formula, space group, case, functional, remark, result, observed
calcite CaCO3, R-3c, at 20 GPa, LDA, -, directional harmonic mean hole mass ⟨1/m_h*⟩⁻¹ 2.220 m_0, -
zinc-blende BP, F-43m, at 5 GPa, PBE, -, directional harmonic mean hole mass ⟨1/m_h*⟩⁻¹ 0.282 m_0; arithmetic mean of the Voigt and Reuss shear moduli 169.0 GPa; VRH Young's modulus 386.4 GPa; C11 362.7 GPa; C12 89.32 GPa, "BP (F-43m) at ambient pressure: shear modulus = 136 GPa, Young's modulus = 324 GPa, C11 = 354 GPa (single crystal, picosecond interferometry at room temperature); BP (zincblende, F-43m) at ambient pressure: C12 = 100 GPa (298 K, Brillouin scattering)"
ordered In0.5Al0.5P0.5As0.5, Pmm2, -1.5% biaxial strain in the (001) plane, PBEsol+D3(BJ), -, directional harmonic mean hole mass ⟨1/m_h*⟩⁻¹ 0.177 m_0, -
CaZn2N2, P-3m1, -, revTPSS, -, directional harmonic mean hole mass ⟨1/m_h*⟩⁻¹ 0.236 m_0, -
Al3PAs2, P3m1, -, vdW-DF-C09, -, directional harmonic mean hole mass ⟨1/m_h*⟩⁻¹ 0.268 m_0, -
ordered Sn0.25Si0.75C, P-43m, -, WC, -, directional harmonic mean hole mass ⟨1/m_h*⟩⁻¹ 0.596 m_0, -
AlN, -, +4.5% biaxial strain in the (0001) plane, r²SCAN, -, directional harmonic mean hole mass ⟨1/m_h*⟩⁻¹ 0.644 m_0; strain energy per atom 57.47 meV per atom; ⟨σ_∥⟩ (tension positive) 18.26 GPa, -
AgScO2, P63/mmc, on the lattice of AgGaO2, PBEsol, -, directional harmonic mean hole mass ⟨1/m_h*⟩⁻¹ 0.755 m_0, -
hexagonal K3Sb, -, -, GLLB-SC, doubtful, directional harmonic mean hole mass ⟨1/m_h*⟩⁻¹ 2.076 m_0, -
GaP, -, -0.8% biaxial strain in the (001) plane, r²SCAN, -, directional harmonic mean hole mass ⟨1/m_h*⟩⁻¹ 0.229 m_0; strain energy per atom 1.237 meV per atom; ⟨σ_∥⟩ (tension positive) -1.244 GPa, unstrained GaP (F-43m): hole mass = 0.5 m_e (mean value)
AlBN2, P3m1, -, PBEsol, -, directional harmonic mean hole mass ⟨1/m_h*⟩⁻¹ 0.836 m_0; arithmetic mean of the Voigt and Reuss shear moduli 143.8 GPa; VRH Young's modulus 362.5 GPa; C11 438.6 GPa; C12 160.3 GPa, -
zinc-blende SiC, -, -, PBE+D3(BJ), -, directional harmonic mean hole mass ⟨1/m_h*⟩⁻¹ 0.499 m_0, hole mass = 0.45 m_e (3C)